C5H6N3Br (P-1): calculated and measured properties

### Volume
| source | value | notes |
|---|---|---|
| r2SCAN+rVV10 | 10.73 Å³/atom | calculated |
| expt. | 11.47 Å³/atom | 293 K, diffraction |